LuRu3B2 (P6/mmm): calculated and measured properties

Lattice constant a. Calculations give 5.417 Å with DFT (PBEsol) and 5.44 Å with DFT (r2SCAN). In the lab it is 5.454 Å (hexagonal CeCo3B2 type), 5.439 Å (hexagonal CeCo3B2 type) and 5.448 Å (powder X-ray diffraction).

Lattice constant c. Calculations give 2.993 Å with DFT (PBEsol) and 3.007 Å with DFT (r2SCAN). In the lab it is 3.014 Å (powder X-ray diffraction) and 3.004 Å (hexagonal CeCo3B2 type).

Band gap. Calculations give 0.00 eV with DFT (r2SCAN), 0.00 eV with r2SCAN+SOC, 0.00 eV with DFT (PBE), 0.00 eV with optB88-vdW, 0.00 eV with DFT (PBEsol), 0.00 eV with DFT (LDA), 0.00 eV with PBEsol+DMFT, 0.00 eV with hybrid DFT (HSE06), 0.00 eV with rSCAN, 0.00 eV with GAM and 0.00 eV with WC. Experiment gives 0 eV (a metal, no gap).